At the r²SCAN level, orthorhombic ordered InAs0.25P0.75 [Amm2, no. 38] shows a calculated bandgap energy of 0.74 eV.
At the MACE-MPA-0 (machine-learned potential) level, a neutral Al-on-Hf antisite defect (AlHf) (14-fold site) in orthorhombic Hf3Zr3Al2N2 [Amm2, no. 38] (30 atoms per supercell, pure elements as reference) shows an E_f of 1.75 eV.
At the LDA level, Cl substituting for I in InVP2I2 [P-6m2] (1 in 8) shows a density of states within about 0.4 eV of the Fermi energy of 0.492 states/eV per atom.
At the r²SCAN level, Hf substituting for Ti in TiSi [Cmmm] (12.5% Hf) shows a unit cell dimension a of 3.673 angstrom, a b of 4.228 angstrom, a unit-cell edge length c of 3.813 angstrom, an average bond length at the dopant site (12 nearest neighbors) of 2.812 angstrom and a relative change in volume per atom of 2.778 %.
At the r²SCAN+rVV10 level, a free-standing 2D crystal of rhombohedral ordered Sn0.25Ge0.75I2 [R-3m, no. 166] (3-layer stack) shows a calculated bandgap energy of 2.07 eV.
According to rev-vdW-DF2, hexagonal Au2AgSn [P-6m2, no. 187] (remark: doubtful: it includes the strain energy of another functional's geometry) has a formation energy from the elements of 0.06 eV per atom.
At the PET-MAD-S 1.6 (machine-learned potential) level, a neutral C vacancy (VC) (site 1 of 4) in monoclinic ordered Sn2.5Ge0.5C2 [Cm, no. 8] (30 atoms per supercell, pure elements as reference) (remark: doubtful: it includes the strain energy of another functional's geometry) shows an E_f of -1.78 eV.
Experiment gives bulk GaN (zincblende, F-43m) a band gap of 3.28 eV (0 K). According to HSE06@PBE, the (110) facet of zinc-blende GaN [F-43m, no. 216] (film thickness 8.0 Å) (remark: doubtful: the step to a band edge, which was taken from another method's bands, may not hold here) has a calculated bandgap energy of 2.55 eV.
At the GGA-PBEsol level, the (11-20) facet of trigonal InAl2BP4 [P3m1, no. 156] (film thickness 3.8 Å) shows an electron affinity χ of 3.93 eV.
According to GGA-PBEsol, Zr substituting for Y in tetragonal YC2 [I4/mmm] (1 in 8) has a density of states within about 0.4 eV of the Fermi energy of 0.268 states/eV per atom.
According to GGA-PBEsol, chalcopyrite MgSiAs2 has a modulus of rigidity (Hill average) of 27.03 GPa, a VRH Young's modulus of 70.88 GPa, an elastic stiffness constant C11 of 99.45 GPa, an elastic stiffness constant C12 of 45.90 GPa, an elastic stiffness constant C13 of 53.21 GPa and an elastic stiffness constant C33 of 68.08 GPa.
In experiments on BaAu2O4 (I41/a), the volume is 15.14 Å³/atom (diffraction). According to GGA-PBE, tetragonal BaAu2O4 [I41/a, no. 88] has a volume per atom of 16.0 Å^3/atom.